At the GW (G₀W₀@PBE) level, trigonal ZnCd$_2$S$_2$Se (#156) shows a theoretical band gap of 1.18 eV.
At the PBE level, tetragonal strontium titanate (+1.5% uniaxial strain along [001]) shows a theoretical band gap of 2.00 eV. Experimentally, unstrained SrTiO3 (perovskite, I4/mcm) has a band gap of 3.26 eV (single crystal, 3 K, optical absorption).